Calculated properties

Compound  Symmetry  Method  Volume [Å³/atom]  experimental value
TaWSi4  P6222  r²SCAN  13.8  -
AcCuSi  #194  r²SCAN  23.3  -
TbHfNi2Sb2  P-4m2  r²SCAN  19.8  -
Tl2SiP2  #72  r2SCAN+rVV10  25.0  -
YRh2Si2  #139  r²SCAN  16.2  -
double perovskite Cs2NaScCl6  -  r2SCAN+rVV10  28.2  -
ThV2Ge2C  #123  GGA-PBE  15.8  -
CsMgI3  #194  r2SCAN+rVV10  40.1  -
baddeleyite-type NbON  P21/c  r2SCAN+D4  10.6  volume 10.65 Å³/atom (diffraction)
PdSnF8  #5  rev-vdW-DF2  13.1  -
Np2CoSb3  #99  r²SCAN  25.6  -
KH4F5  #121  r2SCAN+rVV10  12.3  -
Nb3Os2CuSn3  #189  r²SCAN  17.3  -
SrCa3O4  #12  r²SCAN  14.6  -
NbRh3  #221  GGA-PBE  14.7  volume 14.34 Å³/atom (diffraction)
Lu2PdAg  #225  GGA-PBEsol  20.4  -